Q: What does DFT (PBEsol) give for monoclinic ordered K$_{2}$PtTe$_{1.5}$Se$_{0.5}$ (Cm, no. 8) ((100) plane strained biaxially by +1.6%)?
A: The calculated direct band gap is 1.095 eV.

Q: What does hybrid DFT (HSE06) give for orthorhombic La$_{2}$Fe$_{2}$CoPtB$_{4}$ (C222, no. 21) (-1.5% strain applied along the [001] axis)?
A: The calculated band gap is 0.00 eV.

Q: What does hybrid DFT (HSE06) give for hexagonal NpAlGa (P6$_{3}$/mmc, no. 194)?
A: The net spin moment is 1.47 μB per atom.

Q: What does MACE-MPA-0+D3(BJ) (machine-learned potential) give for rhombohedral BaGa$_{2}$HfO$_{6}$ (R-3, no. 148) (remark: without LO-TO splitting)?
A: The maximum zone-center phonon frequency (no LO-TO splitting) is 612 cm-1.

When Co0.75Mn0.25 (alloy, Fm-3m) is measured, the ordered moment is 0.6 μB (for Co, average moment).
Q: What does DFT (r2SCAN) give for hexagonal MnCo$_{3}$ (P6$_{3}$/mmc, no. 194)?
A: The average DOS within approximately ±0.2 eV of the Fermi level is 0.866 states/eV per atom, the degree of spin polarisation around E$_{F}$ is -65.25 % and the maximum local spin moment is 3.442 μB.

Task: estimate the DFT (PBEsol) result for rhombohedral RbNbO$_{3}$ (rubidium niobate) (R3m, no. 160) (lattice parameters set to KNbO$_{3}$ values).
Answer: calculated direct band gap 2.798 eV

Task: estimate the r2SCAN+rVV10 result for Co2Pd2Ni3 (Cm).
Answer: average DOS within approximately ±0.2 eV of the Fermi level 0.865 states/eV per atom, degree of spin polarisation around E$_{F}$ -69.33 % and maximum local spin moment 2.141 μB

Q: What does DFT (r2SCAN) give for hexagonal Y$_{2}$N (P6$_{3}$mc, no. 186)?
A: The mass density is 5.036 g/cm³, the nearest-neighbor distance averaged over all atoms is 2.421 Å, the a-axis lattice constant is 3.516 Å, the lattice parameter c is 11.82 Å and the average distance from the Y site to its 3 nearest neighbors is 2.429 Å.